Computed values

[MS-B86bl] W₃ReSe₄Te₄ (#44) (remark: doubtful: it includes the strain energy of another functional's geometry): E_f = -0.16 eV per atom
[DFT (PBEsol)] Mn2CoGe (F-43m) (remark: doubtful): magnetic moment = 0.75 μB per atom [measured: saturation moment per atom = 0.7475 μB (polycrystal, 5 K, SQUID)]
[HSE12] RaSr₂F₆(100) surface (#139), 6.3 Å film: ionization potential = 7.96 eV
[DFT (PBEsol)] Ca₃Pd₉B₂Sn (#164), cadmium substitutional on calcium (Cd_Ca) (12-fold site), 1 in 6: energy of substitution = 1.10 eV
[r2SCAN+D3(BJ)-ATM] Sc2HfIn3 (P4/mmm), (101) surface, 6.1 Å film: workfunction = 3.71 eV
[HSEsol] SrCuO₂ (#63), rubidium substitutional on strontium (Rb_Sr), 12.5% Rb: electronic DOS in a window of about ±0.4 eV centered on the Fermi energy = 0.111 states/eV per atom
[r2SCAN meta-GGA] LaPt₂Au₂ (#71): electronic DOS in a window of about ±0.4 eV centered on the Fermi energy = 0.330 states/eV per atom, arithmetic mean of the Voigt and Reuss shear moduli = 17.32 GPa, E_Hill = 49.77 GPa, ω_max(Γ) of the simulation cell = 189.6 cm-1, isotropic Poisson ratio (VRH) = 0.436, aggregate compressional wave velocity VP = 3.202 km s⁻¹
[HISS] Fe₂Ir (#12): electronic DOS in a window of about ±0.2 eV centered on the Fermi energy = 0.277 states/eV per atom, spin polarization P close to the Fermi level = -21.18 %, highest spin moment of any atom = 3.338 Bohr magnetons
[HISS] LaS2 (Pnma), (100) surface, 8.0 Å film (remark: doubtful: the cells may differ in a second way, such as a distortion that only some of them made, so their differences needn't come from the stated change): calculated bandgap = 3.02 eV
[HSE12s+SOC] D019 MoIr₃, rhodium substitutional on molybdenum (Rh_Mo), 1 in 6: electronic DOS in a window of about ±0.4 eV centered on the Fermi energy = 0.578 states/eV per atom
[HSE06 hybrid DFT] Y3PtGa3Sn2 (P-62m), (10-10) surface, 6.3 Å film: calculated bandgap = 0.00 eV
[DFT (PBEsol)] NaYO₂ (#15), neutral sodium on the yttrium site (Na_Y) (site 2 of 2), 32-atom cell: net μ_spin per cell = 2 Bohr magnetons, highest spin moment of any atom = 0.270 Bohr magnetons
[HISS+SOC] ordered CsYS₁.₅Te₀.₅(11-20) surface (#156), 8.3 Å film: E_vac − E_CBM = 1.37 eV
[DFT (PBEsol)] YLuBi₂O₈ (#5): volume per atom = 12.8 A^3/atom
[DFT (PBEsol)] CaZn₂Sn₂(100) surface (#139), 4.5 Å film: electronic DOS in a window of about ±0.2 eV centered on the Fermi energy = 0.383 states/eV per atom
[DFT (PBEsol)] L12 TiIr₃ (#221): E_f = -0.73 eV per atom
[r2SCAN meta-GGA] purple plague (AuAl₂), (311) surface, 16.3 Å film: surface energy σ = 1.64 J m-2
[r2SCAN meta-GGA] Zr₄CoAg (#124), hafnium substitutional on zirconium (Hf_Zr), 1 in 16: calculated E_LUMO − E_HOMO = 0.000 eV
[mTASK] Y5InTe4 (I4/m), (001) surface, 9.1 Å film: electronic DOS in a window of about ±0.2 eV centered on the Fermi energy = 0.304 states/eV per atom
[r2SCAN+rVV10] ordered BiOCl₀.₅Br₀.₅ (#99), free-standing 2D crystal, 2 layers: electron effective mass = 0.27 m₀
[MS0] LiRuO₃ (#12), neutral vacant oxygen site (Va_O) (site 2 of 2), 30-atom cell, from the pure elements (remark: doubtful: it includes the strain energy of another functional's geometry): defect formation energy = 2.33 eV
[HISS] HgPtCl₆ (#12), free-standing 2D crystal, 1 layer: calculated direct band gap = 3.133 eV
[r2SCAN meta-GGA] Sr₅Sn₂, (001)-oriented film, about 8 Å thick, with Al for the outermost Sn: workfunction = 2.87 eV
[DFT (PBEsol)] Fe₃SnGe(10-11) surface (#166), 8.5 Å film: magnetic moment = 1.07 μB per atom